DFT (LDA) gives TiOF2 (Cmmm) (on the lattice of NbOF2) a second-order elastic constant C33 of 325.6 GPa, a second-order elastic constant C44 of 48.98 GPa, a Poisson's ratio (Hill) of 0.186, a v_L (polycrystal) of 7.775 km/s, a v_t (polycrystal) of 4.829 km/s and a Debye temperature from elastic constants of 635.0 K.
rSCAN gives cubic RbNaMnH₆ (F-43m) (remark: doubtful) an orientationally averaged effective hole mass (harmonic average) of 2.968 m₀.
PBE0 predicts that Cd2Hg2SSe3 (R3m) has a calculated direct gap E_g,dir of 1.086 eV.
DFT-r2SCAN gives tetragonal Sc₂AsBi (P4/mmm) a calculated density of 6.476 g cm⁻³, an average nearest-neighbor distance of 2.883 Å, an a-axis length of 4.077 Å, a cell length c of 5.767 Å and a ⟨d⟩ from the Sc site to its 6 NNs of 2.883 Å.
DFT-r2SCAN predicts that rhombohedral Au₂CuIn₄ (R-3m) (lattice fixed to that of Au₂CuSn₄) has a DOS within ~0.2 eV of E_F of 0.380 states/eV per atom.
r²SCAN+rVV10 predicts that MgZnPbTiO6 (R3) has a calculated band gap of 2.2 eV.
PBE0 predicts that Zn2In2As2SeS (Pm) (+3.38% shear strain between [100] and [010]) has a calculated direct gap E_g,dir of 1.495 eV and a median optical transition energy of 5.854 eV.
DFT-r2SCAN predicts that monoclinic Co₂Cu₃Pt₃ (Pm) (lattice fixed to that of Co₂Cu₃Ni₃) has a net magnetic moment μ of 0.5 Bohr magnetons per atom.
DFT-PBEsol predicts that Ta2TiO6 (C2/m) (C2/m order with 67% unlike pairs) has a net magnetic moment μ of 0.1 Bohr magnetons per atom.
DFT-r2SCAN gives orthorhombic Ir₃Rh₃Pt₂Al₈ (Fmm2) (Fmm2 ordering, 71% unlike pairs) a calculated density of 11.37 g cm⁻³, an average nearest-neighbor distance of 2.589 Å, an a-axis length of 6.464 Å, a cell parameter along the b axis of 16.41 Å and a cell length c of 8.209 Å.
DFT (LDA) predicts that rhombohedral NaZnF₃ (R3c) has a volume per atom of 11 Å³/atom. In the lab, NaZnF3 (Pnma) shows a volume of 11.72 Å³/atom (293 K, diffraction).
DFT-PBEsol gives rhombohedral Al₈As₃Sb₅ (R3m) (at a pressure of 8 GPa) (remark: doubtful: the gap is so narrow that the bands may be inverted) an orientationally averaged effective hole mass (harmonic average) of 0.297 m₀.
rSCAN gives orthorhombic ScZr₂Au₃Al₃ (Amm2) a DOS within ~0.2 eV of E_F of 0.377 states/eV per atom.
vdW-DF-C09 predicts that orthorhombic NbNi (Pmma) has a DOS within ~0.2 eV of E_F of 1.109 states/eV per atom and a Fermi velocity averaged over the Fermi surface of 2.954 10⁵ m/s.
r²SCAN+D3(BJ) gives monoclinic CBr₄ (C2/c) (at a pressure of 4 GPa) a lowest zone-center optical phonon frequency (negative if imaginary) of 23.28 1/cm.
DFT (LDA) gives TaWMo2Se8 (P-6m2) (remark: doubtful: it includes the strain energy of another functional's geometry) a formation enthalpy of -0.7 eV atom⁻¹.
PET-OMat-S (machine-learned potential) gives rhombohedral Ti₂V₂C₃ (R3m) ((0001) biaxial strain, ε = +1%) a strain energy of 3.119 meV/atom and a mean biaxial stress (tension positive) of 4.486 GPa.
PBEsol+D3(BJ) gives monoclinic C₈H₆Se₂ (P2₁/c) (at a pressure of 1.5 GPa) a calculated band gap of 2.0 eV.
rSCAN predicts that YFeGa (P4/nmm) has a volume per atom of 19 Å³/atom.
DFT-PBEsol gives YRu3Si2 (P6/mmm) (-1% biaxial strain in the (10-10) plane) a volume per atom of 16 Å³/atom.
EAM (force field) predicts that CoPtNi (P3m1) (+1.5% biaxial strain in the (11-20) plane) has a strain energy of 4.600 meV/atom and a mean biaxial stress (tension positive) of 4.016 GPa.
LAK gives orthorhombic Li₂MgI₄ (Cmmm) (remark: doubtful) an orientationally averaged effective hole mass (harmonic average) of 0.807 m₀.
PBEsol+DMFT gives CoAu4Cu3 (P3m1) a largest local d moment surviving at long times in the paramagnet of 1.662 μB and a largest instantaneous d-shell magnetic moment of 1.863 μB.
DFT-r2SCAN predicts that hexagonal LaTlSeTe (P-6m2) (lattice fixed to that of YTlSeTe) has a second-order elastic constant C33 of 80.91 GPa, a second-order elastic constant C44 of 28.47 GPa, a Poisson's ratio (Hill) of 0.312, a v_L (polycrystal) of 3.310 km/s, a v_t (polycrystal) of 1.730 km/s and a Debye temperature from elastic constants of 181.6 K.